DFT results

At the r²SCAN level, hexagonal Pt6GeSi2 in P-6 ([0001] axis strained uniaxially by -1%) shows a V/N of 14.8 Å³ per atom.

According to SevenNet-0 (machine-learned potential), monoclinic Ga3AlAs2Sb2 in Cm has a V/N of 26.8 Å³ per atom.

At the GGA-PBEsol level, trigonal magnesium zinc oxide (MgZnO2) in P3m1 (-3.6% (0001) biaxial strain) shows a V/N of 11.3 Å³ per atom.

At the PET-OMat-S (machine-learned potential) level, monoclinic platinum palladium nickel germanide (PtPd2NiGe4) in Pm (+0.5% (001) biaxial strain) shows a V/N of 16.1 Å³ per atom.

According to GFN1-xTB (tight binding), monoclinic gallium aluminum oxide (Ga3AlO6) in Cm ([001] axis strained uniaxially by +3%) has a V/N of 11.3 Å³ per atom.

According to GGA-PBEsol, trigonal intermetallic Fe3Co10Pt in P3m1 has a V/N of 11.0 Å³ per atom.

At the GGA-PBE level, cubic intermetallic PdNiAuZn in F-43m shows a V/N of 14.3 Å³ per atom.

Measurements on unstrained WS2 (P63/mmc) find a volume of 17.68 Å³/atom (diffraction). At the GFN1-xTB (tight binding) level, hexagonal tungsten(IV) sulfide in P6_3/mmc (-1.5% (0001) biaxial strain) shows a V/N of 16.7 Å³ per atom.

At the PET-OMat-S (machine-learned potential) level, YPt2Pb2 in I4/mmm shows a V/N of 25.1 Å³ per atom.

At the PET-MAD-S 1.6 (machine-learned potential) level, KInSn2O6 in I-42m (at 4 GPa) shows a V/N of 12.3 Å³ per atom.

At the rigid-ion Morse (force field) level, Ba2SrTi3O9 in Cmmm (-1% biaxial strain in the (001) plane) shows a V/N of 12.5 Å³ per atom.

According to LDA, monoclinic indium gallium arsenide (InGaAs2) in Cm has a V/N of 24.8 Å³ per atom.

Measurements on Cu (Fm-3m) find a volume of 11.60 Å³/atom (diffraction). According to GFN1-xTB (tight binding), fcc copper has a V/N of 14.0 Å³ per atom.

According to MACE-MPA-0+D3(BJ) (machine-learned potential), InGa7PAs7 in Cm (+2% biaxial strain in the (001) plane) has a V/N of 23.8 Å³ per atom.

According to revPBE, Cd2SeTe in P-4m2 has a V/N of 33.7 Å³ per atom.

According to GGA-PBE, monoclinic copper tin zinc oxide (CuSnZn2O4) in C2/m (-1.5% (001) biaxial strain) has a V/N of 13.1 Å³ per atom.

According to GGA-PBEsol, orthorhombic intermetallic Fe3PtNi8 in Pmmm (-3% (001) biaxial strain) has a V/N of 10.8 Å³ per atom.

At the MACE-MPA-0 (machine-learned potential) level, tetragonal gold manganese oxide (Au4MnO4) in I-42m ([001] axis strained uniaxially by +1.5%) shows a V/N of 15.6 Å³ per atom.

At the GGA-PBE level, Ba3HfTi2O9 in P4mm (-2.4% biaxial strain in the (001) plane) shows a V/N of 13.8 Å³ per atom.

In the lab, unstrained RbNbO3 (Amm2) shows a volume of 13.63 Å³/atom (300 K, diffraction). According to PET-MAD-S 1.6 (machine-learned potential), perovskite-type rubidium niobate in Amm2 (+1% (001) biaxial strain) has a V/N of 14.1 Å³ per atom.

At the GGA-PBE level, AgAl3 in Cmmm shows a V/N of 16.8 Å³ per atom.

According to PBE+D3(BJ), rhombohedral In3Al4P3As4 in R3m (pressure: 4.5 GPa) has a V/N of 22.9 Å³ per atom.

At the GGA-PBEsol level, cubic K2InBO4 in F-43m shows a V/N of 15.9 Å³ per atom.

Experiment gives CdTe (F-43m) a volume of 34.01 Å³/atom (diffraction). According to r²SCAN, rocksalt cadmium(II) telluride has a V/N of 28.2 Å³ per atom.